Calculated properties

With PBEsol+D3(BJ), we obtain for the Ba-Sr-Au compound BaSrAu<sub>3</sub> (Amm2, No. 38) (at 6 GPa) a calculated VBM–CBM gap of 0.00 eV.

With DFT (PBEsol), we obtain for K<sub>2</sub>Na<sub>4</sub>I<sub>5</sub>Cl (C2/m, No. 12) (+1.2% shear, axes [010] and [001]) a calculated VBM–CBM gap of 3.42 eV.

Calculations on sodium gold hafnium telluride (NaAu<sub>3</sub>HfTe<sub>4</sub>) (P-43m, No. 215) ((001) in-plane biaxial strain of +3.6%) with HSE06 hybrid DFT yield a calculated VBM–CBM gap of 1.11 eV.

With HSE06 hybrid DFT, we obtain for Ag<sub>3</sub>GeS<sub>4</sub> (Pmn2<sub>1</sub>, No. 31) (under uniaxial strain of +2% in the [001] direction) a calculated VBM–CBM gap of 0.00 eV.

With HSE03+SOC, we obtain for Zn<sub>2</sub>NiIr<sub>2</sub>Zr<sub>3</sub>Mg (Amm2, No. 38) a calculated VBM–CBM gap of 0.00 eV.

Calculations on LiYBaSSe<sub>2</sub> (Cmcm, No. 63) with rSCAN yield a calculated VBM–CBM gap of 1.93 eV.

Calculations on SnZn<sub>2</sub>SiAs<sub>4</sub> (I-42m, No. 121) with r2SCAN meta-GGA yield a calculated VBM–CBM gap of 0.38 eV.

With DFT (PBEsol), we obtain for the Rh-Cu-Ag compound Rh<sub>3</sub>Cu<sub>2</sub>Ag<sub>2</sub> (I4mm, No. 107) a calculated VBM–CBM gap of 0.00 eV.

Calculations on the Pt-Ni-Cu compound PtNi<sub>3</sub>Cu<sub>2</sub> (P-3m1, No. 164) with HSE06 hybrid DFT yield a calculated VBM–CBM gap of 0.00 eV.

With LC-ωPBE, we obtain for lutetium fluoride (LuF<sub>3</sub>) (P6<sub>3</sub>/mmc, No. 194) a calculated VBM–CBM gap of 15.41 eV.

Calculations on InAl<sub>4</sub>P<sub>2</sub>Sb<sub>3</sub> (Imm2, No. 44) (under uniaxial strain of +1.5% in the [001] direction) with HSE06 hybrid DFT yield a calculated VBM–CBM gap of 1.38 eV.

With r2SCAN+rVV10, we obtain for Si<sub>2</sub>Se<sub>3</sub> (P-31m, No. 162) (at the lattice parameters of Si<sub>2</sub>Te<sub>3</sub>) a calculated VBM–CBM gap of 0.00 eV.

With r2SCAN meta-GGA, we obtain for the Ti-Rh-Al compound TiRh<sub>2</sub>Al<sub>5</sub> (Cm, No. 8) (under uniaxial strain of +1.6% in the [001] direction) a calculated VBM–CBM gap of 0.00 eV.

Calculations on Cu2ZnSnS4 (Pmn21) with r2SCAN meta-GGA yield a calculated VBM–CBM gap of 0.42 eV.

Calculations on NaCdI3 (R-3) with DFT-LDA yield a calculated VBM–CBM gap of 2.32 eV.

With HISS, we obtain for the Pd-Co-Sn compound PdCo<sub>2</sub>Sn<sub>4</sub> (C2/m, No. 12) ((100) in-plane biaxial strain of +1.6%) a calculated VBM–CBM gap of 0.00 eV.

Calculations on LaNaSeSO8 (P3m1) with TPSSh yield a calculated VBM–CBM gap of 5.26 eV.

Calculations on Rb$_{2}$LiI$_{3}$Br$_{6}$ (C2/m, monoclinic) with CAM-B3LYP yield a calculated VBM–CBM gap of 5.87 eV.

In experiments on unstrained SnO (P4/nmm), the band gap is 0.7 eV. Calculations on tin oxide (SnO) (Pca2<sub>1</sub>, No. 29) (under uniaxial strain of +1.5% in the [100] direction) with HSE06 hybrid DFT yield a calculated VBM–CBM gap of 2.25 eV.

Calculations on the Eu-Pt compound EuPt (P6<sub>3</sub>/mmc, No. 194) with HSE06 hybrid DFT yield a calculated VBM–CBM gap of 0.00 eV.

Experimentally, Gd2CuO4 (I4/mmm) has an optical gap of 1.36 eV. With HSE06 hybrid DFT, we obtain for gadolinium copper oxide (Gd<sub>2</sub>CuO<sub>4</sub>) (I4/mmm, No. 139) a calculated VBM–CBM gap of 0.00 eV.

With HSE06 hybrid DFT, we obtain for Al<sub>3</sub>Te<sub>2</sub>Se<sub>2</sub> (C2/m, No. 12) (at the lattice parameters of Sc<sub>3</sub>Te<sub>2</sub>Se<sub>2</sub>) a calculated VBM–CBM gap of 0.00 eV.

Calculations on aluminum hafnium oxide (Al<sub>2</sub>Hf<sub>2</sub>O<sub>7</sub>) (C2/m, No. 12) with GW (G0W0 from HSE06) yield a calculated VBM–CBM gap of 5.94 eV.

Calculations on TaRu (P4/mmm) with HSE06 hybrid DFT yield a calculated VBM–CBM gap of 0.00 eV.

Calculations on Fr4K2ICl5 (P-3m1) with HSEsol yield a calculated VBM–CBM gap of 4.28 eV.

Calculations on the Re-Ir-Co compound Re<sub>6</sub>IrCo (P4/mmm, No. 123) (at the lattice parameters of Mn<sub>6</sub>IrCo) with r2SCAN meta-GGA yield a calculated VBM–CBM gap of 0.00 eV.

Calculations on Co<sub>3</sub>RuGe<sub>3</sub>Si (R3, No. 146) with HSE06 hybrid DFT yield a calculated VBM–CBM gap of 0.00 eV.

Calculations on Hg<sub>4</sub>SeS<sub>3</sub> (Cmmm, No. 65) with HSE06 hybrid DFT yield a calculated VBM–CBM gap of 0.00 eV.

In the lab, unstrained CrSi (P213) shows a band gap of 0 eV (metallic, no gap). With rSCAN, we obtain for CrSi (P21/c) (-2% uniaxial strain along [100]) a calculated VBM–CBM gap of 0.00 eV.

Calculations on calcium platinum phosphide (CaPtP<sub>6</sub>) (C2/m, No. 12) with DFT (PBEsol) (remark: doubtful: the gap is so narrow that the bands may be crossed or inverted) yield a calculated VBM–CBM gap of 0.11 eV.

With DFT-LDA, we obtain for WVSe<sub>2</sub>Te<sub>2</sub> (P-6m2, No. 187) a calculated VBM–CBM gap of 0.00 eV.

As measured, unstrained WNiSr2O6 (I4/m) has a band gap of 3.17 eV (powder, diffuse reflectance). Calculations on double perovskite WNiSr<sub>2</sub>O<sub>6</sub> (I4/m, No. 87) (under uniaxial strain of -2% in the [001] direction) with mBJ yield a calculated VBM–CBM gap of 3.05 eV.